Simulation summary

VLi₆Br₈ [Fm3̄m] was studied in LDA, where its conduction-band effective mass equals 1.01 m₀.

Experiment gives CoMnSi (Pnma) a = 5.857, b = 3.688, c = 6.856 Å (diffraction, on the paper's own axes). Within LDA, CoMnSi [Pnma] is found to have an a-axis length of 5.512 Å, a unit cell dimension b of 3.548 Å, a cell length c of 6.671 Å, a theoretical density of 7.228 g cm⁻³, a ⟨dNN⟩ of 2.270 Å and a shortest interatomic distance of 2.201 Å.

When the (110) surface of InSb (F-43m) is measured, the electron affinity is 4.59 eV (single crystal, (110) face, photoelectric threshold minus gap). Within r2SCAN, the (110) surface plane of indium antimonide-I (18.8 Å thick layer) is found to have a CBM depth below vacuum of 4.2 eV.

Experiment gives AlF3 (R-3c) a band gap of 11.0 eV (approximate value). α-AlF3 [R-3c] was studied in r²SCAN+D4, where its calculated band-gap energy equals 8.4 eV.

Within LDA, the neutral Ti vacancy (V_Ti) in δ-titanium hydride (48-atom supercell) is found to have a density of electronic states g(E) within roughly 0.4 eV on either side of the Fermi level of 0.412 states/eV per atom.

Within SevenNet-l3i5 (machine-learned potential), the (010) surface plane of NiPtSi₂ [Pmc2₁] (5.9 Å thick layer) is found to have a surface energy per unit area of 1.8 J/m2.

Within PBE, BaBe3O4 [P-62c] is found to have an a-axis length of 4.683 Å and a cell length c of 9.273 Å.

Zr substituting for Sc in B2 ScRu [Pm-3m] (25% Zr) was studied in r2SCAN, where its density of electronic states g(E) within roughly 0.4 eV on either side of the Fermi level equals 0.615 states/eV per atom.